Calculated properties

At the LDA level, cubic Tl2TeCl6 [No. 225] (uniaxially strained by -1% along [001]) shows a strain energy of 0.216 meV/atom and a uniaxial stress (tension positive) of -0.231 GPa.

At the PET-OMAD-S (machine-learned potential) level, face-centered cubic Au (ε_biax = +1.6% in the (001) plane, all other strains zero) shows a strain energy of 8.559 meV/atom and an average in-plane normal stress (+ tensile, − compressive) of 4.844 GPa.

Experimentally, Fe3Sn (P63/mmc) has a saturation moment per atom of 1.7 μB (single crystal, 2 K, SQUID magnetometry). At the PW91 level, cubic Fe3Sn [No. 225] shows a magnetic moment per atom of 1.54 μB/atom.

At the PBEsol level, tetragonal MnFePdNi5 [No. 123] (+0.8% (100) biaxial strain) shows a magnetic moment per atom of 1.22 μB/atom.

According to PBE, rhombohedral ScIn2GaO6 [No. 146] (remark: without LO-TO splitting) has a highest-frequency Γ mode without LO–TO splitting of 597 cm^-1.

At the HSE06 level, Ba2SnPbO6 [P4/mmm] (P4/mmm order with 33% unlike pairs) shows a calculated band gap of 0.29 eV.

At the MACE-MPA-0 (machine-learned potential) level, rhombohedral AlNbC2 [No. 166] shows a volume of 10.8 Å^3/atom.

According to PBE, tetragonal CaCu2O2 [No. 141] (+2% (001) biaxial strain) has a strain energy of 1.294 meV/atom.

At the PET-OMat-S (machine-learned potential) level, Li3Co4O4F3 [I4/mmm] (-1% biaxial strain in the (001) plane) shows a volume of 9.3 Å^3/atom.

At the r2SCAN+rVV10 level, hexagonal BN [No. 187] (-1% (0001) biaxial strain) (remark: doubtful: the k-points may have missed a band edge, or a crossing of bands) shows a conduction-band effective mass of 0.77 m_e.

Experimentally, CdI2 (P-3m1) has a shear modulus of 8.51 GPa (CdI2 type, 298 K, Hill average of single-crystal elastic constants, Brillouin scattering). According to r2SCAN+rVV10, 2H-CdI2 [P-3m1] has a G_Hill of 9.18 GPa, a Hill-averaged Young's modulus of 23.65 GPa and a relative energy E_rel (reference: R-3m structure) of 0.15 meV/atom.

Measurements on Si3N4 (amorphous) find an electron mass of 0.5 m_e (film, approximate value). At the PBE level, alpha-Si3N4 [P31c] (+3% biaxial strain in the (11-20) plane) shows a conduction-band effective mass of 0.43 m_e.

According to PBE, cubic Ni3HgC [No. 221] has a B0 of 189 GPa.

At the PBEsol level, orthorhombic LuZnSn [No. 46] shows a volume of 21.3 Å^3/atom.

At the PBE level, Cu3FeSi4 [R3] shows an a of 6.754 Å, a c-axis length of 7.579 Å, a ρ_calc of 5.970 g/cm^3, a mean nearest-neighbour distance of 2.419 Å, a shortest Fe–neighbor distance in the first coordination shell of 2.381 Å and a longest Fe bond length in the first coordination shell of 2.855 Å.

According to MACE-MPA-0 (machine-learned potential), ScGaSi2O7 [C2] (remark: without LO-TO splitting) has a highest-frequency Γ mode without LO–TO splitting of 1086 cm^-1.

At the PBE level, monoclinic WMo7N8 [No. 10] (-0.5% (100) biaxial strain) shows a longest Mo bond length in the first coordination shell of 2.189 Å and a strain component in the direction normal to (100) of 0.385 %.

At the PBEsol level, orthorhombic GaAl3As4 [No. 38] (-2.4% (100) biaxial strain) shows a longest As bond length in the first coordination shell of 2.449 Å and a strain component in the direction normal to (100) of 1.639 %.

According to revPBE, a sheet of VSnSSe3 has a D(E) averaged from about 0.2 eV below to about 0.2 eV above EF of 0.458 states/eV per atom, a near-EF spin polarization of 56.34 % and a largest atomic spin magnetic moment of 0.917 μ_B.

At the PBE level, a sheet of MnI2 (ε = +2% along the shortest lattice translation, zero transverse strain) shows a magnetic moment per atom of 0.00 μB/atom.

At the LDA level, TiMoSe2Te2 [Pm] (at 0.5 GPa) shows a volume of 22.4 Å^3/atom.

At the PBEsol level, tetragonal BaAg2GeS4 [No. 121] (+2% (001) biaxial strain) shows a strain component in the direction normal to (001) of -2.800 %.

Measurements on CdP2 (P43212) find a band gap of 2.02 eV (single crystal, 293 K). At the AM05 level, α-CdP2 shows a calculated minimum direct energy gap of 1.725 eV.

According to PBEsol, ScInGa2O6 [Cm] has an a of 12.13 Å, a cell length b of 3.136 Å, a c-axis length of 6.360 Å, a ρ_calc of 5.643 g/cm^3, a mean nearest-neighbour distance of 1.940 Å and a conventional unit-cell parameter β of 105.9 deg.